Simulation summary

At the N12 level, BaNb2O6 (space group Pbam) shows an electron effective mass m* of 0.90 m0. According to DFT-PBEsol, orthorhombic ordered Cs0.5K0.5Na0.75Li0.25Te (space group Fmm2) has a direction-averaged optical dielectric constant of 4.486 and a n_∞ (orientational average) of 2.118. At the DFT-PBEsol level, FePtF6 (space group R-3) shows a mean atomic volume of 13.0 A^3/atom. At the DFT-r2SCAN level, CdIn2HfO6 (space group R3) (on the lattice of CdIn2GeO6) shows an average nearest-neighbor distance of 2.054 angstrom and a mean distance between the hafnium site and the 6 closest atoms of 2.070 angstrom. At the mBEEF level, tetragonal Ru3Pt2Ni (space group P4/mmm) (+0.75% biaxial strain in the (100) plane) shows a mean atomic volume of 13.3 A^3/atom. At the DFT-PBEsol level, Ba3Sc2ZrO9 (space group P-3m1) (+3% biaxial strain in the (11-20) plane) shows a mean atomic volume of 14.9 A^3/atom. According to rVV10, monoclinic TiNbSe4 (space group P2/m) has a mean atomic volume of 22.6 A^3/atom. Experiment gives N2 (Pa-3) an optical gap of 8.5 eV (film, 6 K, VUV absorption). According to DD-RSH-CAM, orthorhombic N (space group C2221) (at 1 GPa) has a calculated band gap of 14.62 eV. According to DFT-r2SCAN, Ag4O3 (space group I41/amd) has a length of lattice vector a of 6.469 angstrom, a c of 10.80 angstrom, a ρ_calc of 7.045 g cm⁻³ and an average nearest-neighbor distance of 2.085 angstrom. At the r2SCAN0 level, monoclinic ordered InAs0.25P0.25Sb0.5 (space group Cm) (+2.4% shear strain between [010] and [100]) (remark: doubtful: the step to a band edge, which was taken from another method's bands, may not hold here) shows a calculated band gap of 1.21 eV. According to DFT-PBEsol, monoclinic RbCN has a direction-averaged optical dielectric constant of 2.106 and a n_∞ (orientational average) of 1.451. According to HSE06+D3(BJ), trigonal ordered Hf0.5Zr0.5S1.5Te0.5 (space group P3m1) (-0.75% biaxial strain in the (0001) plane) has a density of states within about 0.2 eV of the Fermi energy of 0.166 states/eV per atom, a strain energy per atom of 1.307 meV/atom and a mean in-plane stress σ_∥ (positive = tensile) of -1.233 GPa. At the DFT (LDA) level, rhombohedral TaNbCo3Ni (space group R3m) shows a calculated band gap of 0.00 eV. At the PET-OMat-S (machine-learned potential) level, tetragonal CaIrAl3 (space group I4mm) shows a compression modulus of 78 GPa. At the SOGGA level, orthorhombic BaMgTe2 (space group Cmcm) shows a formation energy from the elements of -1.21 eV per atom. At the HSE12 level, trigonal CaLi2As2 (space group P-3m1) shows a density of states within about 0.2 eV of the Fermi energy of 0.431 states/eV per atom. According to PBEsol+DMFT, tetragonal Nb2Pt3 (space group I4/mmm) has a largest local d moment surviving at long times in the paramagnet of 0.160 μB, a largest instantaneous d-electron local moment of 1.719 μB and a quasi-particle mass in units of the bare band mass of 1.098. According to vdW-DF2, L10 VPt (+3% biaxial strain in the (100) plane) has a density of states within about 0.2 eV of the Fermi energy of 1.016 states/eV per atom, a mean Fermi speed of 3.538 10⁵ m/s, a strain energy per atom of 34.58 meV/atom and a mean in-plane stress σ_∥ (positive = tensile) of 11.28 GPa. At the DFT-r2SCAN level, Cu3CdZn2O6 (space group P3m1) shows a minimum optical phonon frequency ω_min at the Γ point (imaginary modes negative) of -28.69 cm-1. At the AM05 level, cubic TiCr2Mn (space group F-43m) shows a density of states within about 0.2 eV of the Fermi energy of 0.667 states/eV per atom and a mean Fermi speed of 4.074 10⁵ m/s. At the r2SCAN+rVV10 level, monoclinic OsTlOCl4 (space group C2/m) (+3% biaxial strain in the (100) plane, other dimensions held) (remark: without LO-TO splitting) shows a highest Γ-point phonon frequency of 578 cm-1. According to rSCAN, cubic MnAl (space group Pm-3m) (-0.8% biaxial strain in the (110) plane) has a net spin moment of 1.69 μB per atom. According to AM05, L12 TiPd3 (-0.75% biaxial strain in the (111) plane) has a mean Fermi speed of 2.016 10⁵ m/s. At the DFT-HSE06 level, cubic TaPtCu4 (space group F-43m) shows a Poisson's ratio from the Hill-averaged bulk and shear moduli of 0.302, a polycrystalline longitudinal sound velocity of 4.907 km s⁻¹, a polycrystalline shear wave velocity of 2.614 km s⁻¹ and a Debye temperature from elastic constants of 370.6 K.